GFN1-xTB (tight binding) gives Al3PAs2 in No. 186 a Hill-averaged shear modulus GH of 31.05 GPa, a Young's modulus (Voigt–Reuss–Hill average) of 80.89 GPa, a single-crystal elastic constant C11 of 113.9 GPa, a single-crystal elastic constant C12 of 52.95 GPa, a single-crystal elastic constant C13 of 36.19 GPa and a single-crystal elastic constant C33 of 137.0 GPa. SevenNet-l3i5 (machine-learned potential) predicts that ordered Ga1.5In0.5O3 in No. 8 (at 5 GPa) has an average volume per atom of 11.5 Å^3/atom. HSE06@PBE predicts that Cd3S2Se in No. 8 (-2.25% biaxial strain in the (100) plane) has a calculated smallest direct gap of 1.731 eV. PBEsol predicts that ordered Mg0.25Cd0.25Zn0.5O in No. 156 (+2.25% uniaxial strain along [11-20], other dimensions held) has a calculated smallest direct gap of 0.379 eV. LDA predicts that GeSiCSn in Cm (+1.5% biaxial strain in the (001) plane) has a DOS within ~0.2 eV of EF of 0.274 states/eV per atom. GW (G0W0@PBE) predicts that MgZnTe2 in P-4m2 has a calculated band gap of 2.34 eV. PBE+U predicts that Mg2FeAs2O8 in No. 14 has a magnetic moment of 0.31 μB per atom. revPBE+D3(BJ) gives indium aluminum gallium nitride (In3AlGa2N6) in No. 157 a conduction-band effective mass of 0.10 m_0. PBEsol gives ordered W0.5Mo0.5O3 in No. 103 (-1% biaxial strain in the (001) plane) an energy relative to the unstrained structure of 1.874 meV atom⁻¹ and a half-trace of the in-plane stress tensor (compression negative) of -1.693 GPa. PBE predicts that HfW2Ti5C8 in C2/m (+1.12% shear strain between [010] and [001]) has a calculated band gap of 0.00 eV. PBEsol gives a nanosheet of Hf2TiS5Se a calculated band gap of 0.39 eV. PBEsol gives Ni3Zn3GaAs in Amm2 an E_f of -0.12 eV atom⁻¹. As measured, YB2 (P6/mmm) has a volume of 12.12 Å³/atom (diffraction). PBE+rVV10L gives AlB2-type YB2 an average volume per atom of 12.0 Å^3/atom. r²SCAN gives NaCrOF3 in No. 4 a calculated E_CBM − E_VBM over the mesh k-points only (may exceed the true Eg, taken as 0 if below 0.1 eV) of 0.62 eV. CHGNet 0.3.0 (machine-learned potential) gives ordered Hf0.4Ti0.6N in No. 71 (+1.6% biaxial strain in the (001) plane) an energy relative to the unstrained structure of 4.128 meV atom⁻¹ and a half-trace of the in-plane stress tensor (compression negative) of 3.758 GPa. PBE+U gives V2InSe2O10 in No. 1 a magnetic moment of 0.20 μB per atom. RPBE predicts that Al2TeSe in R3m has a direction-averaged hole mass mh (harmonic mean) of 0.361 m_0. SevenNet-0 (machine-learned potential) gives ordered Hf3Ta0.5Nb0.5C4 in No. 12 a frequency of the lowest Γ-point optical mode (negative values denote imaginary frequencies) of 81.60 cm^-1. MACE-MPA-0+D3(BJ) (machine-learned potential) gives ordered Mo0.75W0.25S2 in No. 44 (remark: without LO-TO splitting) a highest phonon wavenumber at q = 0 (without LO–TO splitting) of 485 cm^-1. PBE predicts that a nanosheet of ordered SnS0.5Te0.5 has an electron affinity (EA) of 3.51 eV. PET-OMat-S (machine-learned potential) predicts that cobalt palladium germanide (CoPdGe2) in No. 4 has an average volume per atom of 14.3 Å^3/atom. AM05 predicts that TiSi in Cmmm (-1.6% biaxial strain in the (010) plane) has an average volume per atom of 13.8 Å^3/atom. PBE predicts that platinum palladium nickel silicide (PtPd2NiSi4) in No. 6 has a unit cell dimension a of 5.544 Å, a unit cell dimension b of 3.485 Å, a unit cell dimension c of 5.986 Å, a volumetric mass density of 8.314 g/cc, a nearest-neighbor distance averaged over all atoms of 2.396 Å and a β (conventional cell) of 90.28 °. In the lab, AlN (P63mc) shows a formation enthalpy of -318 kJ/mol, or -1.65 eV/atom (298 K, Kubaschewski thermochemical tables). PET-OMat-S (machine-learned potential) predicts that wurtzite AlN in No. 186 has an E_f of -1.47 eV atom⁻¹. PBE+D4 gives ordered In0.5Al0.5As0.5Sb0.5 in No. 25 a calculated smallest direct gap of 0.217 eV. LDA predicts that the Nb-V compound NbV in No. 221 has a calculated band gap of 0.00 eV. SCAN predicts that Hf4CN3 in No. 221 has a DOS within ~0.2 eV of EF of 0.256 states/eV per atom. MACE-MPA-0 (machine-learned potential) gives the Pd-Co compound PdCo3 in No. 166 an average volume per atom of 12.2 Å^3/atom. RPBE predicts that the Ru-Ir-Ag compound Ru5Ir3Ag2 in No. 65 has a magnetic moment of 0.19 μB per atom. PBEsol predicts that Mo3Cr3Pb2 in R32 (remark: doubtful) has a magnetic moment of 0.30 μB per atom. PBE+U predicts that strontium magnesium vanadium oxide (Sr5MgV3O12) in No. 157 has a highest spin magnetic moment among all atomic sites of 1.020 μ_B. PET-OMat-S (machine-learned potential) predicts that cadmium titanium nitride (CdTiN2) in No. 166 (-0.8% biaxial strain in the (0001) plane) has an energy relative to the unstrained structure of 1.910 meV atom⁻¹ and a half-trace of the in-plane stress tensor (compression negative) of -3.243 GPa.